Simulation summary

Q: What does LDA give for NiAs-type nickel bismuthide?
A: The density of states N(E) averaged over approximately EF ± 0.2 eV is 0.590 states/eV per atom and the mean Fermi velocity ⟨vF⟩ is 6.276 10⁵ m/s.

Task: estimate the PBEsol result for a freestanding sheet of tin disulfide (SnS2) (in-plane εxx = εyy = +1.5%) (remark: without LO-TO splitting).
Answer: top zone-centre optical mode 347 1/cm

Q: What does PET-MAD-S 1.6 (machine-learned potential) give for GeSi3C4 (space group P3m1, trigonal) (biaxially strained by +0.75% in the (0001) plane)?
A: The strain energy Es is 2.041 meV atom⁻¹ and the average in-plane stress (tensile positive) is 3.999 GPa.

Q: What does PET-MAD-S 1.6 (machine-learned potential) give for Pd8PI (space group P-4, tetragonal) (uniaxial strain ε = -2% along [110])?
A: The atomic volume is 16.3 Å3/atom.

Task: estimate the PBE result for NbSiC2 (space group P3m1, trigonal).
Answer: density of states N(E) averaged over approximately EF ± 0.4 eV 0.368 states/eV per atom

Task: estimate the PBE+D3(BJ) result for Al4TeSe2S (space group P3m1) (remark: doubtful).
Answer: c-axis lattice parameter 16.31 angstrom

Task: estimate the PET-OMat-S (machine-learned potential) result for Co2Ag2In3Al3 (space group Pm).
Answer: B0 85 GPa

Task: estimate the PBEsol result for Ti2N2O (space group Cmc21, orthorhombic).
Answer: B0 103 GPa

Q: What does r2SCAN give for Ti2CN (space group P3m1, trigonal)?
A: The E_form is -1.54 eV/atom.

Q: What does SevenNet-0 (machine-learned potential) give for Ag3FBr2 (space group P-3m1, trigonal) (remark: without LO-TO splitting)?
A: The top zone-centre optical mode is 172 1/cm.

Q: What does GLLB-SC give for SiGe (space group P-3m1)?
A: The computed band gap is 0.47 eV.
Experimentally, Si0.5Ge0.5 (alloy, amorphous) has an optical gap of 1.43 eV (film, hydrogenated a-Si,Ge:H, about 50 at.% Ge, magnetron sputtered, Tauc plot).

Q: What does PBE give for Cs2SrZnBr6 (space group I4/m, tetragonal)?
A: The atomic volume is 36.5 Å3/atom.

Task: estimate the r2SCAN result for a freestanding sheet of boron antimonide (BSb) (remark: without LO-TO splitting).
Answer: top zone-centre optical mode 721 1/cm

Task: estimate the PBE+D3(BJ) result for SnPt3SSe7 (space group P3m1, trigonal).
Answer: atomic volume 20.9 Å3/atom

Task: estimate the PBEsol result for TiTaAl6 (space group Cmmm) (-1% biaxial strain in the (001) plane).
Answer: distance from titanium to the furthest atom in its first coordination sphere 2.843 angstrom and strain along the (001) plane normal 0.250 %

Q: What does PBEsol give for wurtzite GaN (space group P63mc) (remark: without LO-TO splitting)?
A: The top zone-centre optical mode is 677 1/cm.
In experiments on it, the highest zone-centre phonon is 692 cm⁻¹ (300 K, inelastic x-ray scattering).